| Compound | Space group | System | Method | Remark | Result | measured |
|---|---|---|---|---|---|---|
| ScZrRhCu | F4̄3m | at 3 GPa | r²SCAN | - | calculated band-gap energy 0.0 eV | - |
| TeSeO₆ | R3̄ | +2.4% uniaxial strain along [0001] | GGA-PBEsol | - | ΔE vs. the undeformed cell 4.259 meV atom⁻¹; tension-positive uniaxial stress 5.468 GPa | - |
| LiIrSe₂ | R3̄m | - | BEEF-vdW | - | ΘD (elastic) 224.0 K | - |
| alpha-ZnP₂ | - | +1.5% shear strain between [001] and [100] | HSE | - | calculated band-gap energy 2.2 eV | unstrained ZnP2 (P41212): band gap 2.14 eV (300 K, indirect absorption edge) |
| Ga₂Al₂As₃Sb | Cmm2 | - | GGA-PBEsol | - | longitudinal acoustic velocity (polycrystalline average) 4.999 km/s; shear sound speed (polycrystalline) 2.850 km/s; ΘD (elastic) 325.6 K | - |
| TaNiGa | F4̄3m | +2% biaxial strain in the (001) plane | optB88-vdW | doubtful: the gap is so narrow that the bands may be crossed or inverted | calculated band-gap energy 0.1 eV | - |
| Au₂CrO₂ | P3̄m1 | - | HSE | - | enthalpy of formation -1.1 eV per atom | - |
| YCuInGa4 | P4/mmm | - | r²SCAN | - | density 6.850 g/cc; avg. NN distance rNN 2.701 Å; lattice parameter a 4.442 Å; cell length c 6.708 Å; mean Cu-site bond distance (CN = 8) 2.570 Å | - |
| RuSn₂ | I4/mcm | -0.8% biaxial strain in the (100) plane | HSE | - | DOS within ~0.2 eV of EF 0.459 states/eV per atom; ΔE vs. the undeformed cell 2.131 meV atom⁻¹; average in-plane stress (tensile positive) -2.170 GPa | - |
| Ag2AlGaS2Te2 | P1 | - | optB86b-vdW | - | enthalpy of formation -0.5 eV per atom | - |
| half-Heusler MgPtSb | F-43m | -0.5% biaxial strain in the (110) plane | r²SCAN | - | density 9.139 g/cc; avg. NN distance rNN 2.716 Å; distance from antimony to the closest atom in its first coordination shell 2.716 Å; longest center-to-vertex distance in the Sb coordination polyhedron 2.724 Å; out-of-plane strain normal to (110) 0.478 % | - |
| 1T-TiS₂ | - | +2% uniaxial strain along [11-20], other dimensions held | HSE06+D3(BJ) | - | calculated band-gap energy 0.4 eV | unstrained TiS2 (C6 (CdI2 type), P-3m1): optical gap 0.7 eV (298 K, near-stoichiometric, slightly Ti-rich) |
| gamma-TaNO | - | - | DD-r2SCANH | - | calculated band-gap energy 3.7 eV | optical gap 2.15 eV (roughly, at an unstated temperature) |
| ScAlN2 | Pmm2 | - | GGA-PBEsol | doubtful | direction-averaged lattice contribution to the thermal conductivity at 300 K 10.12 W/(m·K); mean phonon thermal conductivity κph at 300 K, excluding phonon-isotope scattering 10.12 W/(m·K) | - |
| C11b Ti₂Pd | - | -1.5% biaxial strain in the (100) plane | GGA-PBEsol | without LO-TO splitting | highest Γ-point phonon frequency 325 cm-1 | - |
| RuAl₇ | P1̄ | - | HISS | - | DOS within ~0.2 eV of EF 0.359 states/eV per atom | - |